{"compound": "trigonal LiGaS₂", "space_group": "No. 164", "method": "PET-OMAD-S+D3(BJ) (machine-learned potential)", "volume [Å³ per atom]": 15.5, "expt.": "LiGaS2 (Pna21): volume = 19.90 Å³/atom (diffraction)"}